At the DFT-PBEsol level, tetragonal Ti2Rh [I4/mmm] (-2.4% biaxial strain in the (001) plane) shows a volume of 15 Å3/atom.
At the DFT-r2SCAN level, cubic Rb2AgIrF6 [Fm-3m] shows a volume of 17 Å3/atom.
According to DFT-PBEsol, cubic In4P3As [P-43m] has a volume of 26 Å3/atom.
According to DFT-r2SCAN, hexagonal Zr3PdCu2Al3 [P-62m] has a volume of 17 Å3/atom.
At the DFT (LDA) level, cubic MgScIrRh [F-43m] shows a volume of 15 Å3/atom.
At the AM05 level, tetragonal GaBAs2 [P-4m2] (at 3 GPa) shows a volume of 17 Å3/atom.
According to DFT-HSE06, rhombohedral SrPb3S4 [R-3m] (-1% uniaxial strain along [1-100]) has a volume of 27 Å3/atom.
At the BEEF-vdW level, SiC [P3m1] shows a volume of 10 Å3/atom. In the lab, SiC (24-layer polytype, R3m) shows a volume of 10.37 Å³/atom (diffraction).
According to MACE-MPA-0 (machine-learned potential), hexagonal In3AlO6 [P-6m2] has a volume of 13 Å3/atom.
At the HSE12s level, rock-salt tin(II) selenide (+1.2% uniaxial strain along [110]) shows a volume of 27 Å3/atom. As measured, unstrained SnSe (Fm-3m) has a volume of 27.27 Å³/atom (diffraction).
At the DFT-HSE06 level, CaMg2Al2Se6 [P1] shows a volume of 28 Å3/atom.
At the PET-OMat-S (machine-learned potential) level, Ta3Cr [P4/mmm] (+2% biaxial strain in the (100) plane) shows a volume of 17 Å3/atom.
According to TM, tetragonal CaAg2Ge2 [I4/mmm] has a volume of 20 Å3/atom. In the lab, it shows a volume of 20.49 Å³/atom (diffraction).
According to rSCAN, orthorhombic MgCdTe2 [Pmn21] has a volume of 35 Å3/atom.
According to BEEF-vdW, monoclinic Ca2HfVN4 [P2/m] has a volume of 12 Å3/atom.
At the DFT-PBEsol level, Si4Ge3Sn [R3m] shows a volume of 23 Å3/atom.